ordered Cd0.5Hg0.5Se (11-20) in P3m1, No. 156, 8.8 Å film by DFT-PBE → electron affinity χ 4.60 eV
SrCaSi in Pnma, (010) surface, 9.8 Å film by HSE06@PBE → electron affinity χ 2.34 eV
SnGe5 (11-20) in P3m1, No. 156, 6.3 Å film, hydrogen-capped by DFT-PBE → electron affinity χ 3.70 eV
CuPt-ordered In0.5Al0.5P (11-20), 12.1 Å film by r2SCAN+SOC → electron affinity χ 4.08 eV
Bi2Sb4Te6Se3, free-standing 2D crystal by DFT-PBEsol → electron affinity χ 4.58 eV
zinc-blende gallium monophosphide (110) in F-43m, No. 216, 11.7 Å film by WC → electron affinity χ 4.14 eV [lab value: electron affinity = 3.74 eV ((110) face, photoemission ionisation energy less the band gap)]
3R-molybdenum(IV) selenide, free-standing 2D crystal, 2 layers by PBE+D3(BJ) (remark: doubtful) → electron affinity χ 3.88 eV
ThTe2I2 in C2/m, sheet, 1 layer by DFT-PBEsol → electron affinity χ 4.05 eV
ordered ZnS0.5Se0.5 (10-10) in P63mc, No. 186, 3.4 Å film by DFT-PBEsol → electron affinity χ 3.58 eV
ordered Al0.5Ga0.5N (100) in Pca21, No. 29, 5.5 Å film by DFT-PBE → electron affinity χ 3.47 eV
InAlAsSb in R3m, (11-20) surface, 4.4 Å film by DFT-PBEsol → electron affinity χ 3.77 eV
ZnSnAsSb (11-20) in R3m, No. 160, 8.5 Å film by DFT-PBEsol → electron affinity χ 4.45 eV